Compound, Symmetry, System, Theory, Remark, Atomic volume [A^3/atom], measured
GePdPtSi, Pm, +2.4% axial strain in the [100] direction, PET-OMat-S (machine-learned potential), -, 16, -
ordered W0.5Mo0.5Se2, P-6m2, -, rev-vdW-DF2, -, 21, -
HfO6SnTi2, P4/mmm, pressure: 6 GPa, DFT-PBE, -, 11, -
SeSnTe, P6_3mc, pressure: 1 GPa, PBE+D3(BJ), -, 27, -
Pb3S4Se4Zr, P3m1, -, PBE+D3(BJ), -, 24, -
manganese metal (Mn), Fmmm, pressure: 5 GPa, MEAM (force field), doubtful, 12, "Mn (I-43m) at ambient pressure: volume 12.21 Å³/atom (298 K, diffraction)"
InGaAl2P4, Pmm2, -, MACE-MPA-0+D3(BJ) (machine-learned potential), -, 22, -
1T-PtSe2, P-3m1, -, vdW-DF-cx, -, 21, volume 20.18 Å³/atom (diffraction)